* anatase TiO2: r2SCAN volume 11.4 Å³ per atom; vs measured: volume 11.36 Å³/atom (diffraction)
* Zn3BeO4 (zinc beryllium oxide) (I-42m): HSE06 calculated band gap 3.37 eV
* Ti8C4N (R-3m): r2SCAN ratio of the second-greatest to the greatest of the three principal plasma energies 1, share of sunlight that a flat surface absorbs 48 %, transmittance of daylight through a film 200 nm thick 0.00 %, plasmonic quality −ε1/ε2 at 555 nm 0.00, reflectance at 555 nm 43 %, contrast of the reflectance between polarisations at 555 nm 4 points
* CdBeS2 (cadmium beryllium sulfide) (Pna21): DD-RSH-CAM with spin-orbit coupling calculated excess of the least direct gap over the band gap by DD-RSH-CAM 0.00 eV
* MnIrCl6 (Fm-3m): r2SCAN bulk modulus 45 GPa
* intermetallic Mn5Al (Cmmm): r2SCAN mean ε2 of the transitions between bands from 800 to 2500 nm 36.6, mean absorption of a small sphere in water from 700 to 1350 nm 5.3 μm² per μm³, mean absorption of a small sphere in water from 400 to 700 nm 15.8 μm² per μm³
* Mn2AlSi (manganese aluminum silicide) (I4/mmm): r2SCAN largest atomic moment 2.99 μB, magnetisation 0.00 T, size of the spin polarisation at Fermi level 0.00 %, lead of parallel spins over the best other order -52 meV per magnetic atom
* TiBa2OF6 (Cc): r2SCAN bulk modulus 62 GPa
* rock-salt LuS (Fm-3m): r2SCAN formation energy -2.07 eV per atom; vs measured: formation enthalpy -416.6 kJ/mol (powder, 298 K, Knudsen effusion mass spectrometry with Gibbs-Duhem integration)
* HfSnO4 (hafnium tin oxide) (P2/c): HSE06, on the structure from r²SCAN, of the electrons alone, at long wavelengths birefringence in HSE06 0.052, refractive index in HSE06 2.004
* GaAlSb2 (R3m): HSE06 calculated band gap 1.05 eV
* intermetallic Dy3Ni6Ga2 (Im-3m): r²SCAN+rVV10 (remark: 4f moments left out) magnetic moment 0.00 μB per atom
* Th2O(PO4)2 (Cmce): r2SCAN calculated band gap 5.76 eV
* Ti3PbN (titanium lead nitride) (Cmcm): Meep, on r²SCAN wire-grid extinction ratio at 365 nm 29.8 dB, wire-grid transmittance at 365 nm 65 %
* Sn5Te6 (tin telluride) (R-3m): Ziman's formula (on r²SCAN's electron-phonon coupling, with PBEsol's spin-orbit correction) rise of the phonon-limited resistivity with temperature at 300 K in r2SCAN, with any correction for spin-orbit coupling 0.340 % per K
* ZnSiN2 (Pna21), temperature: 300: Boltzmann equation in PET-MAD, on a structure that the potential relaxed and DFT didn't mean lattice thermal conductivity at 300 K by the Boltzmann equation in a learned potential 50.05 W/(m K), lattice thermal conductivity in its best direction at 300 K by the Boltzmann equation in a learned potential 50.68 W/(m K), lattice thermal conductivity in its worst direction at 300 K by the Boltzmann equation in a learned potential 48.96 W/(m K), ratio of the best direction's lattice thermal conductivity to the worst's at 300 K by the Boltzmann equation in a learned potential 1.04, mean lattice thermal conductivity with one isotope of each element at 300 K by the Boltzmann equation in a learned potential 51.92 W/(m K), mean width of the phonons, as a share of their frequency, at 300 K by the Boltzmann equation in a learned potential 0.77 %
* MgHf4O9 (magnesium hafnium oxide) (C2/m): r2SCAN bulk modulus 179 GPa
* ZrSi2O6 (C2/c): r²SCANh, of the electrons alone, at long wavelengths refractive index 1.692, birefringence 0.048
* intermetallic Sr3Pt2 (R-3): r²SCAN+rVV10, from the Fermi surface mean plasma frequency 2.11 eV
* MgGa2SnN4 (Pmn21), wavelength: 248: HSE06 with independent particles absorption coefficient at 248 nm on HSE06's bands 16.09 per μm, electronic permittivity by independent particles on HSE06's bands 4.88
* Sc4NS3 (Cmmm): r2SCAN volume 16.1 Å³ per atom
* Ca2Cu2Si3 (calcium copper silicide) (Cmcm): r2SCAN phonon-limited resistivity at 300 K along the best direction in r2SCAN 18.01 μΩ cm, ratio of the highest to the lowest resistivity by direction in r2SCAN 2.47, phonon-limited resistivity at 77 K by Ziman's formula in r2SCAN 3.97 μΩ cm, rise of the phonon-limited resistivity with temperature at 300 K in r2SCAN 0.373 % per K, Drude lifetime of the electrons at 300 K in r2SCAN 13.2 fs, plasma energy in r2SCAN 3.67 eV
* scheelite-type VLuO4: Boltzmann equation in r²SCAN share of the lattice thermal conductivity that is tunnelling between modes at 300 K by the Boltzmann equation in r2SCAN 6.00 %, ratio of the best direction's lattice thermal conductivity to the worst's at 300 K by the Boltzmann equation in r2SCAN 1.24, lattice thermal conductivity in r2SCAN at 300 K in the worst direction 5.42 W/(m K), mean width of the phonons, as a share of their frequency, at 300 K by the Boltzmann equation in r2SCAN 1.80 %, mean lattice thermal conductivity at 300 K by the Boltzmann equation in r2SCAN 6.29 W/(m K); vs measured: VLuO4 (I41/amd): thermal conductivity 8 W/(m K) (single crystal, along c, undoped, approximate literature average)
* AgZn2AlTe4 (silver zinc aluminum telluride) (I-42m): Boltzmann equation in r²SCAN+rVV10 share of the lattice thermal conductivity that is tunnelling between modes at 300 K by the Boltzmann equation in r2SCAN 1.99 %, ratio of the best direction's lattice thermal conductivity to the worst's at 300 K by the Boltzmann equation in r2SCAN 1.15, lattice thermal conductivity in its worst direction at 300 K by the Boltzmann equation in r2SCAN 4.08 W/(m K), mean width of the phonons, as a share of their frequency, at 300 K by the Boltzmann equation in r2SCAN 1.36 %, mean lattice thermal conductivity in r2SCAN with dispersion forces at 300 K 4.5 W/(m K)